Q: What does GGA-PBE give for monoclinic Ge5 N8 Sn1 [Pm]?
A: The atomic volume is 13.6 Å³/atom.

Task: estimate the SevenNet-l3i5 (machine-learned potential) result for monoclinic lithium arsenide (Li$_{2}$As$_{3}$) [C2/m].
Answer: atomic volume 22.7 Å³/atom

Task: estimate the GGA-PBEsol result for tetragonal silver copper sulfide (AgCuS) [P4/nmm].
Answer: atomic volume 15.3 Å³/atom
Experimentally, AgCuS (Pmc21) has a volume of 17.63 Å³/atom (120 K, diffraction).

Task: estimate the GGA-PBEsol result for rhombohedral Ge1 N2 Zn1 [R3m] (under an applied pressure of 6 GPa).
Answer: atomic volume 11.2 Å³/atom
When Ge1 N2 Zn1 (Pna21) at ambient pressure is measured, the volume is 11.40 Å³/atom (diffraction).

Task: estimate the SevenNet-l3i5+D3(BJ) (machine-learned potential) result for SnPtS2Se2 [Pm].
Answer: atomic volume 21.2 Å³/atom

Task: estimate the CHGNet 0.3.0+D3(BJ) (machine-learned potential) result for orthorhombic Br2 F2 Sn1 [Cmmm].
Answer: atomic volume 29.9 Å³/atom

Task: estimate the PET-OMat-S (machine-learned potential) result for tetragonal indium manganese lead telluride (In$_{2}$MnPbTe$_{4}$) [I$\bar{4}$2m].
Answer: atomic volume 31.4 Å³/atom

Task: estimate the PBE+D3(BJ) result for trigonal Cd1 H2 O2 [P$\bar{3}$m1] ((0001) plane strained biaxially by +0.5%).
Answer: atomic volume 10.0 Å³/atom
Experimentally, unstrained Cd1 H2 O2 (Cm) has a volume of 9.85 Å³/atom (diffraction).

Task: estimate the r2SCAN meta-GGA result for rutile GeO$_{2}$ (under an applied pressure of 9 GPa).
Answer: atomic volume 9.0 Å³/atom
Measurements on GeO2 (P42/mnm) at ambient pressure find a volume of 9.22 Å³/atom (diffraction).

Task: estimate the optB88-vdW result for Au2In [P63/mmc].
Answer: atomic volume 19.9 Å³/atom

Task: estimate the r2SCAN meta-GGA result for tetragonal C1 Hf4 N3 [I4/mmm].
Answer: atomic volume 11.7 Å³/atom

Task: estimate the GGA-PBE result for monoclinic hafnium tantalum nitride (HfTa$_{2}$N$_{3}$) [P2/m].
Answer: atomic volume 11.1 Å³/atom

Task: estimate the rev-vdW-DF2 result for 3R-MoSe$_{2}$ ((0001) plane strained biaxially by +1%).
Answer: atomic volume 20.7 Å³/atom

Q: What does PET-OMat-S (machine-learned potential) give for CeMg [Pm-3m] (+0.8% uniaxial strain along [001])?
A: The atomic volume is 28.0 Å³/atom.
Measurements on unstrained CeMg (Pm-3m) find a volume of 29.61 Å³/atom (diffraction).

Task: estimate the PBEsol+D3(BJ)+U result for ZnCdTe2 [P-4m2].
Answer: atomic volume 29.7 Å³/atom

Q: What does CHGNet 0.3.0 (machine-learned potential) give for monoclinic As1 Ga3 O12 P2 [C2] ((001) plane strained biaxially by -1.6%)?
A: The atomic volume is 13.7 Å³/atom.

Q: What does GFN1-xTB (tight binding) give for monoclinic Mo3 Re1 S5 Se3 [Pm] (+2% uniaxial deformation along [010]) (remark: doubtful: it relaxed to a cell whose proportions differ from the given one's by over 8%)?
A: The atomic volume is 18.7 Å³/atom.

Q: What does DFT-LDA give for trigonal Mo2 S3 Te1 [P3m1] (+1.5% uniaxial deformation along [0001])?
A: The atomic volume is 18.8 Å³/atom.

Q: What does GGA-PBE give for Cs2PdAuF6 [Fm-3m]?
A: The atomic volume is 18.3 Å³/atom.

Q: What does GGA-PBEsol give for tetragonal B1 C2 Pt2 [I4/mmm]?
A: The atomic volume is 10.3 Å³/atom.

Task: estimate the GGA-PBE result for rhombohedral intermetallic PdAuAgSn [R$\bar{3}$m].
Answer: atomic volume 18.4 Å³/atom

Q: What does PET-OMat-S (machine-learned potential) give for trigonal Ga3 P1 Sb2 [P3m1] (under an applied pressure of 3 GPa)?
A: The atomic volume is 25.5 Å³/atom.

Q: What does DFT-LDA give for tetragonal Ga1 Na1 Se1 Te1 [P4mm]?
A: The atomic volume is 23.1 Å³/atom.

Task: estimate the SevenNet-0 (machine-learned potential) result for Sn3GeSi2N8 [Pm] (-0.75% biaxial strain in the (001) plane).
Answer: atomic volume 13.9 Å³/atom

Task: estimate the MACE-MPA-0 (machine-learned potential) result for La2In [P63/mmc] (+2% biaxial strain in the (0001) plane).
Answer: atomic volume 33.4 Å³/atom

Q: What does PET-MAD-S 1.6+D3(BJ) (machine-learned potential) give for B6O [R-3m] (-1.6% uniaxial strain along [1-100])?
A: The atomic volume is 7.1 Å³/atom.
Experiment gives unstrained B6O (R-3m) a volume of 7.37 Å³/atom (diffraction).

Q: What does DFT-LDA give for trigonal lead cadmium selenide (PbCdSe$_{2}$) [P3m1] (under an applied pressure of 2 GPa)?
A: The atomic volume is 30.0 Å³/atom.

Q: What does GGA-PBEsol give for orthorhombic Ge3 O8 Ti1 [Immm]?
A: The atomic volume is 9.8 Å³/atom.

Q: What does PET-OMat-S (machine-learned potential) give for rhombohedral zirconium platinum sulfide (Zr$_{3}$PtS$_{8}$) [R$\bar{3}$m]?
A: The atomic volume is 22.7 Å³/atom.

Task: estimate the GGA-PBEsol result for trigonal Al1 As1 In2 Sb2 [P3m1].
Answer: atomic volume 30.6 Å³/atom

Q: What does rSCAN give for Ru (under an applied pressure of 8 GPa)?
A: The atomic volume is 13.2 Å³/atom.
When Ru (P63/mmc) at ambient pressure is measured, the volume is 13.57 Å³/atom (diffraction).

Q: What does GGA-PBE give for rhombohedral As1 C1 Hf2 [R$\bar{3}$m]?
A: The atomic volume is 16.0 Å³/atom.